crystal; symmetry; case; theory; remark; result; lab value
MgBeC (magnesium beryllium carbide); No. 160; -; vdW-DF3-opt2; -; formation energy 0.1 eV/atom; -
KBa2CrMo2O9; No. 164; -; DFT-r2SCAN; -; calculated band gap 0.0 eV; -
V3PN; No. 63; spin-orbit: if heavy; DFT-r2SCAN; -; resistivity at 300 K of a square wire 8 nm wide in r2SCAN, with any correction for spin-orbit coupling 61.1 μΩ cm; -
V3Ni2SiO; No. 227; -; r²SCAN, harmonic; -; "lowest optical phonon at Γ (negative if imaginary) by r2SCAN 159 cm⁻¹; highest phonon at Γ without the LO shift by r2SCAN 526 cm⁻¹; lowest phonon among the waves that double the cell (negative if imaginary) by r2SCAN 107 cm⁻¹; most imaginary phonon (negative, or 0 if there is none) by r2SCAN 0 cm⁻¹; top of the phonon spectrum by r2SCAN 526 cm⁻¹; mean phonon frequency by r2SCAN 283 cm⁻¹"; -
CsCuGeSe3; No. 103; (201) facet; DFT-r2SCAN; perhaps lowered by a distortion; surface energy 0.2 J/m2; -
Zr4Al3C6 (zirconium aluminum carbide); No. 194; -; DFT-r2SCAN; -; formation energy -0.7 eV/atom; -
LuHfPbC; P63mc; -; phonons alone in r²SCAN, at 300 K; -; mean free path of electrons at 300 K in r2SCAN 14.6 nm; -
MgTiTeO6; No. 149; -; r²SCAN+U; -; volume 10 Å³/atom; -
TaMoN (tantalum molybdenum nitride); No. 129; -; DFT-r2SCAN; -; volume 12 Å³/atom; volume 12.34 Å³/atom (diffraction)
CuBeAuSiTe4; I-4; -; HSE06+D3; -; magnetic moment 0.0 μB/atom; -
SrLaZrTaO4N2; No. 4; -; DFT-r2SCAN; -; "shear modulus 96 GPa; Young's modulus 244 GPa"; -
ScAg4 intermetallic; No. 87; -; r²SCAN, at 300 K with vibrations; -; volume at 300 K with vibrations by r2SCAN 18.03 Å³ per atom; volume 17.58 Å³/atom (diffraction)
BaAgCuAlSe4; I-4; -; r²SCAN+rVV10; -; magnetic moment 0.0 μB/atom; -
LiBiSe2 (lithium bismuth selenide); No. 92; (100) facet; DFT-r2SCAN; -; ionization potential 5.2 eV; -
NbSbO5; No. 5; -; DFT-HSE06; -; magnetic moment 0.0 μB/atom; -
brookite titanium(IV) oxide; No. 61; (031) facet; DFT-r2SCAN; -; surface energy 1.0 J/m2; TiO2 (brookite, Pbca): mean surface energy 1 J/m² (calorimetry)